Calculated properties

crystal  symmetry  case  method  cell volume per atom [Å³ per atom]  experiment
Zn3SeS2  Cc  -  r2SCAN  21  -
Ti2Ru  I4/mmm  -  r2SCAN  15  -
CaGeO3  I41/a  -  HSE06  12  CaGeO3 (Pnma): volume = 10.32 Å³/atom (diffraction)
CdAlSbTe  Pmm2  -  HSE06+D3  31  -
Sc2GeSe4  Fd-3m  -  HSEsol  25  -
TmFe6Sn6  P6/mmm  -  r2SCAN  17  -
TaMo5  Cmmm  -  r2SCAN  16  -
Ba24VSi7O40  I-4m2  -  r²SCAN0  17  -
Ti3Re2Cu  P4/mmm  -  r2SCAN  15  -
Al8BiAs7  F-43m  -  r²SCAN+rVV10  24  -
ScIn2S4  R-3m  -  r²SCAN+rVV10  24  -
inverse spinel CuGa2O4  Imma  -  r²SCAN+U  10  -
AgAl3As2Te2  C2  -  r²SCAN+rVV10  26  -
Y2PtGe  P21/m  -  PBEsol  22  -
Ni3O2(O2)3  R-3  -  r2SCAN  9  -
NaTaWO6  Imma  -  r²SCAN+rVV10  15  -
Y26S27  Fm-3m  treated as non-magnetic  r²SCAN+rVV10  21  -
HfTi5N4  C2/m  -  r2SCAN  12  -
NaPr2NbO6  P21/c  -  r2SCAN  14  -
TmMnGe  Pnma  -  r2SCAN  19  volume = 18.95 Å³/atom (diffraction)
Li2CdSnTe4  I-4  -  r²SCAN+rVV10  33  -
Tb2TeSe2  Immm  -  r²SCAN+rVV10  32  -
Ta5P6  P63/mcm  no spin  r2SCAN  17  -
MnPt8  I4/mmm  -  r2SCAN  15  -
Ag2CdSnSe4  Pm  -  r²SCAN+rVV10  28  -
In4Se3S2  C2/m  -  r²SCAN+rVV10  28  -
LaGeSe3  P21/c  -  r2SCAN  27  -
Au8Sn3  C2/m  -  r²SCAN+rVV10  20  -
Sc4C5  P2/m  -  r²SCAN+rVV10  13  -
Sc2TiN3  P-3m1  -  r²SCAN+rVV10  11  -
orthorhombic LiInS2  -  -  r²SCAN+rVV10  23  volume = 22.43 Å³/atom (diffraction)
ZrAsTe  Immm  -  r²SCAN+rVV10  24  -